Calculated properties

* Cs3AgGe4 in P-4m2: HSE computed direct band gap 1.37 eV
* MoO$_3$ in #107: HSE computed direct band gap 2.12 eV; vs experimental value: MoO3 (orthorhombic alpha-MoO3, Pnma): smallest direct gap = 3.2 eV (nanostructure, diffuse reflectance spectroscopy)
* KLiCo$_2$O$_4$ in #166: r2SCAN+rVV10 computed direct band gap 1.93 eV
* Na$_2$SrSnS$_4$ in #121: r2SCAN+rVV10 computed direct band gap 3.09 eV; vs experimental value: Na2SrSnS4 (R3c): band gap = 3.12 eV (powder, optical absorption edge)
* Ca(ClO2)2 in C2/m: HSE computed direct band gap 4.17 eV
* LiZn$_2$AlTe$_4$ in #82: r²SCAN computed direct band gap 2.05 eV
* 2H beta-CuSCN: HSE computed direct band gap 3.64 eV; vs experimental value: CuSCN (rhombohedral beta-CuSCN, R3m): smallest direct gap = 3.84 eV (film, UV-vis absorption)
* RaNH in #107: r²SCAN computed direct band gap 1.79 eV
* NbOCl$_3$·H$_2$O in #11: PBE0 computed direct band gap 5.24 eV, D$_{calc}$ 2.29 g/cm³
* In$_2$ZrBr$_6$ in #87: HSE computed direct band gap 3.24 eV
* GaGeS in R-3m: HSE06+D3 computed direct band gap 0.78 eV, D$_{calc}$ 4.48 g/cm³, E$_{compound}$ − E$_{competing}$ phases 59 meV/atom
* CaPtH6 in F-43m: HSE computed direct band gap 4.86 eV
* AgAlTe$_2$ in #115: HSE computed direct band gap 1.47 eV; vs experimental value: AgAlTe2 (chalcopyrite, I-42d): band gap = 2.27 eV (300 K)
* MgSb2O6 in P-31m: HSE computed direct band gap 4.31 eV; vs experimental value: MgSb2O6 (P42/mnm): optical gap = 4.05 eV (the middle of three measurements from 3.86 to 4.3 eV, at an unstated temperature)
* NaLi$_2$Zn$_3$P$_3$ in #44: HSE computed direct band gap 2.20 eV
* PtB2S4 in I4/m: HSE computed direct band gap 3.24 eV
* LiBeH$_2$(BH$_4$) in #1: GGA-PBE computed direct band gap 4.99 eV
* Mg2WRe2O12 in C2/c: HSE computed direct band gap 4.55 eV
* Ba$_2$CaO$_2$I$_2$ in #139: HSE computed direct band gap 4.49 eV
* Rb$_2$O$_2$H(OH)·H$_2$O in #6: HSE computed direct band gap 4.85 eV
* KC$_2$N$_3$ in #63: HSE06+D3 computed direct band gap 4.50 eV, D$_{calc}$ 2.26 g/cm³, E$_{compound}$ − E$_{competing}$ phases 43 meV/atom
* K2AuAs in Cmcm: HSE computed direct band gap 1.58 eV
* KIO$_2$F$_2$ in #113: HSE computed direct band gap 5.79 eV
* Ba$_4$HgCdAs$_4$ in #8: r²SCAN computed direct band gap 0.49 eV
* Hf(CN$_2$)$_2$ in #58: HSE computed direct band gap 3.52 eV
* NaCdAs in Pnma: HSE computed direct band gap 0.23 eV
* CsGeBr$_2$Cl in #63: HSE computed direct band gap 3.31 eV
* Li$_4$NH in #88: HSE computed direct band gap 3.41 eV
* defect chalcopyrite CdIn$_2$Te$_4$ in #82: HSE computed direct band gap 1.66 eV; vs experimental value: smallest direct gap = 1.25 eV (293 K, unpolarized, optical absorption)
* ZnSnN$_2$ in #26: HSE computed direct band gap 1.35 eV, D$_{calc}$ 6.56 g/cm³, E$_{compound}$ − E$_{competing}$ phases 28 meV/atom
* NaAlF$_4$ in #63: HSE computed direct band gap 9.25 eV
* Li$_6$Si$_2$O$_7$ in #113: r²SCAN computed direct band gap 5.77 eV